Calculated properties

We ran DFT-r2SCAN on rock-salt PbTe in Fm3̄m, No. 225 (at the r2SCAN+D4 geometry) and found that its electronic permittivity is 23.2. As measured, it has an electronic permittivity of 32.8 (low temperature).
When CsCu₂I₃ (cesium copper iodide) in Cmcm, No. 63 is calculated with DFT-r2SCAN, the formation energy is -0.7 eV per atom.
When Ca4GdO(BO3)3 in Cm is calculated with DFT (LDA), the bulk modulus is 116 GPa.
When intermetallic Hf₂Au in I4/mmm, No. 139 is calculated with HSE06, corrected for spin-orbit coupling, the formation energy is -0.5 eV per atom.
We ran DFT (LDA) on NaMnF3 in Pnma and found that its theoretical band gap is 1.8 eV.
We ran revPBE+D3 on fluorite CaF₂ and found that its formation energy is -3.9 eV per atom. In the lab, it shows a formation enthalpy of -1228 kJ/mol (298 K).
When cubic Laves phase LuAl₂ in Fd3̄m, No. 227 is calculated with SCAN, the volume is 19 Å³ per atom.
When CsErZnTe3 in Cmcm is calculated with B3LYP, the lattice constant a is 4.500 Å, the lattice constant b is 17.598 Å and the lattice constant c is 11.888 Å. When it is measured, a = 4.36, b = 16.706, c = 11.534 Å (153 K, diffraction, on the paper's own axes).